PBE predicts that HfSiC2 (#156) (-1.5% biaxial strain in the (11-20) plane, other dimensions held) (remark: doubtful) has a direction-averaged hole mass m_h (harmonic mean) of 0.792 mₑ.
r2SCAN gives δ-AuSn (#194) (+2% biaxial strain in the (10-10) plane) a c of 5.712 Å, a mass density of 11.26 g/cm3, a nearest-neighbor distance averaged over all atoms of 2.867 Å, a smallest first-neighbour distance of tin of 2.878 Å, a distance from tin to the furthest atom in its first coordination sphere of 2.889 Å and a strain along the (10-10) plane normal of -2.861 %. When unstrained AuSn (NiAs type, P63/mmc) is measured, a = 4.32, c = 5.52 Å. When unstrained AuSn (δ, P63/mmc) is measured, the density is 11700 kg/m³.
PBEsol predicts that PtPdSi2 (#26) (+1% uniaxial strain along [001]) has a mean density of states in a window of roughly ±0.2 eV centred on E_F of 0.241 states/eV per atom, an energy relative to the unstrained structure of 0.820 meV/atom and a uniaxial stress (+ tensile, − compressive) of 1.906 GPa.
HSEsol gives SnPbS2 (#227) (remark: doubtful: the step to a band edge, which was taken from another method's bands, may not hold here) a calculated band-gap energy of 0.0 eV. Measurements on SnPbS2 (Pnma) find an optical gap of 1.05 eV.
HSE06@PBE gives a sheet of BiSbSeTe2 (+3% uniaxial strain along a shortest lattice vector, other dimensions held) a VBM depth below vacuum of 5.5 eV.
PBE gives Zr2CoSn4 (#63) a mean atomic volume of 21 Å³/atom.
PBEsol gives Sb (#229) (remark: doubtful) a mean atomic volume of 26 Å³/atom. Experimentally, Sb (R-3m) has a volume of 30.21 Å³/atom (299 K, diffraction).
PBE predicts that SrGa2Al2 (Imm2) has a lattice constant a of 4.438 Å, a b lattice parameter of 4.496 Å, a c of 11.00 Å, a mass density of 4.251 g/cm3 and a nearest-neighbor distance averaged over all atoms of 2.768 Å.
GFN1-xTB (tight binding) gives Pt a single-crystal elastic constant C11 of 196.1 GPa, a single-crystal elastic constant C12 of 192.3 GPa and a single-crystal elastic constant C44 of -29.84 GPa. Measurements on it find a C11 of 346.7 GPa (cubic, single crystal), a C12 of 251 GPa (fcc) and a C44 of 76 GPa (fcc).
HSE06@PBE predicts that CdZrO3 (#161) (+0.5% biaxial strain in the (10-10) plane) has a calculated minimum direct energy gap of 4.129 eV.
LDA predicts that TiTaNbN3 (Imm2) has a mean atomic volume of 10 Å³/atom.
PET-OMAD-S (machine-learned potential) predicts that SiC (Amm2) (+3% biaxial strain in the (001) plane) (remark: without LO-TO splitting) has a maximum zone-center phonon frequency (no LO-TO splitting) of 822 cm-1. Measurements on unstrained SiC (3-layer polytype, F-43m) find a highest zone-centre phonon of 795 cm⁻¹ (Raman).